Calculated properties

We ran DFT (PBE) on Zr2CN in R-3m and found that its lattice parameter a is 3.284 Å, its c lattice constant is 16.11 Å, its crystal density is 6.902 g/cc, its mean NN distance is 2.319 Å and its closest atom–atom distance is 2.315 Å.

When Pt2HgTe3 in P-3m1 is calculated with WC, the mean density of states in a window of roughly ±0.4 eV centred on E_F is 0.257 states/eV per atom.

When the neutral V_O defect (site 4 of 6) in alpha-Bi₂SeO₅ in No. 39 (32 atoms per supercell, pure elements as reference) is calculated with PBE+D3 (remark: doubtful: it includes the strain energy of another functional's geometry), the formation energy E_f is 2.5 eV.

When a 2D slab of hexagonal VPBr in No. 186 (1 ML) is calculated with PET-OMat-S (machine-learned potential) (remark: doubtful: it includes the strain energy of another functional's geometry), the heat of formation is -0.4 eV atom⁻¹.

When the (101) surface of tetragonal titanium(II) hydride (10.2 Å slab) is calculated with DFT (PBE), the mean density of states in a window of roughly ±0.2 eV centred on E_F is 0.567 states/eV per atom.

We ran vdW-DF-cx on the (010) surface of W3MoSi8 in Immm (3.9 Å film) (remark: doubtful: it includes the strain energy of another functional's geometry) and found that its surface energy σ is 2.8 J/m2.

We ran DFT (PBE) on rhombohedral ordered Ga₀.₆Al₀.₄As₀.₄Sb₀.₆ in No. 160 and found that its calculated energy gap between occupied and unoccupied states is 0.000 eV.

Experiment gives VSe2 (P-3m1) a work function of 5 eV (film, 1 layer, 300 K, synchrotron photoemission). When a 2D slab of trigonal VSe₂ (vanadium(IV) selenide) in No. 164 (1 ML) is calculated with vdW-DF, the E_vac − E_F is 5.0 eV.

When orthorhombic TiW₂ReS₈ in No. 25 is calculated with DFT (PBE), the mean density of states in a window of roughly ±0.4 eV centred on E_F is 0.400 states/eV per atom.

When the (001) surface of tetragonal IrPd₂NiGe₂ in No. 115 (19.3 Å slab) is calculated with DFT (PBEsol), the mean density of states in a window of roughly ±0.2 eV centred on E_F is 0.469 states/eV per atom.

When Cs4SnGeICl11 in Cm is calculated with PET-OMAD-S (machine-learned potential), the heat of formation is -1.5 eV atom⁻¹.

We ran DFT (PBE) on the Zn_Ga defect (site 2 of 2) in trigonal Ga₂AlP₃ in No. 156 (1 out of 8) (remark: doubtful) and found that its energy of substitution is 1.0 eV.

When the P_S defect in rhombohedral Tl₃SbS₃ in No. 160 (1 out of 12) is calculated with r2SCAN meta-GGA, the energy of substitution is 2.2 eV.

We ran r2SCAN meta-GGA on the (111) surface of cubic Ca₂OsH₆ in No. 225 (16.5 Å slab) and found that its calculated smallest valence-to-conduction band gap at the same k-point is 3.099 eV.

When the (10-10) surface of HfTa2C3 in P-3m1 (11.1 Å film) is calculated with r2SCAN meta-GGA, the E_vac − E_F is 4.5 eV.

We ran DFT (PBE) on the (10-10) surface of trigonal CrMnSe₂ in No. 164 (13.2 Å slab) (remark: not the ground state) and found that its mean density of states in a window of roughly ±0.2 eV centred on E_F is 0.557 states/eV per atom, its spin polarization around the Fermi energy is 1.19 % and its maximum local spin moment is 4.001 Bohr magnetons.

When the (11-20) surface of trigonal GeSi₂ in No. 156 (H-passivated thin film, t = 5.9 Å) is calculated with DFT (PBEsol), the slab thickness between the outermost non-H nuclei is 3.895 Å and the shortest distance between non-H atoms is 2.342 Å.

When the neutral V_Si defect in tetragonal LaFeSi in No. 129 (periodic cell with 24 atoms) is calculated with DFT (PBE), the average outward displacement of the defect's nearest neighbors is -0.025 Å and the max. displacement of host atoms is 0.113 Å.

We ran r²SCAN+rVV10 on tetragonal HfTaC₂ in No. 123 and found that its mean density of states in a window of roughly ±0.4 eV centred on E_F is 0.246 states/eV per atom.

We ran PET-OMAD-S+D3(BJ) (machine-learned potential) on a 2D slab of CdI2-type magnesium dibromide in No. 164 (2-layer slab) and found that its cleaving energy is 0.3 J/m2.

We ran DFT (PBE) on the (010) surface of orthorhombic ordered Sc₀.₅Ga₀.₅N in No. 59 (4.5 Å slab) and found that its surface energy σ is 0.8 J/m2.

We ran DFT (PBEsol) on the neutral Rh_Cu defect (next to 8 Al, 5 Cu and 1 Rh) in orthorhombic RhCu₅Al₆ in No. 47 (24 atoms per supercell, pure elements as reference) and found that its formation energy E_f is -1.9 eV.

We ran DFT (PBEsol) on the neutral Oᵢ defect in monoclinic FeNi₃B₄ in No. 6 (periodic cell with 32 atoms) and found that its mean density of states in a window of roughly ±0.4 eV centred on E_F is 0.410 states/eV per atom, its spin polarization around the Fermi energy is -2.11 %, its net magnetic moment of the simulation cell (spin only) is 0.731 Bohr magnetons and its maximum local spin moment is 0.373 Bohr magnetons.

When a 2D slab of monoclinic BiSbSeTe₂ in No. 11 (1 ML) is calculated with PBE+D3(BJ), the mean NN distance is 2.890 Å, the separation of the outermost nuclei along the surface normal is 7.628 Å, the lattice parameter a is 4.227 Å and the b lattice parameter is 7.304 Å.

When the (010) surface of monoclinic CaV₂O₆ (calcium metavanadate) in No. 12 (5.5 Å slab) is calculated with PET-MAD-S 1.6 (machine-learned potential), the surface energy σ is 0.4 J/m2.

We ran DFT (PBEsol) on the neutral V_Cl defect in cubic CsRbPdCl₆ in No. 216 (periodic cell with 36 atoms) and found that its maximum local spin moment is 0.440 Bohr magnetons.

We ran HSE06 hybrid DFT on the Ga_Sn defect in a sheet of SnAsSe₃ (1 out of 6) (remark: doubtful: the step to a band edge, which was taken from another method's bands, may not hold here) and found that its calculated energy gap between occupied and unoccupied states is 0.000 eV.

We ran DFT (PBE) on the (001) surface of monoclinic FeTi₂S₄ in No. 12 (15.2 Å slab) (remark: doubtful: it includes the strain energy of another functional's geometry) and found that its surface energy σ is 1.5 J/m2.

In experiments on Li2Se (Fm-3m), the volume is 18.05 Å³/atom (diffraction). When antifluorite dilithium selenide is calculated with SCAN, the V/N is 18 Å^3/atom.

Measurements on BaZn2P2 (I4/mmm) find an ionisation energy of 4.9 eV (powder, photoelectron yield spectroscopy). When the (100) surface of beta-BaZn₂P₂ (5.9 Å slab) is calculated with AM05, the ionisation energy is 3.5 eV.

When D022 niobium trialuminide is calculated with rVV10+SOC, the mean density of states in a window of roughly ±0.2 eV centred on E_F is 0.133 states/eV per atom.

When a (110)-oriented film of BaMg₂N₂ (ca. 11 Å thick, in the ordered crystal's own setting, outermost Ba sites occupied by Sr) is calculated with r2SCAN meta-GGA (remark: doubtful), the E_vac − E_F is 3.0 eV.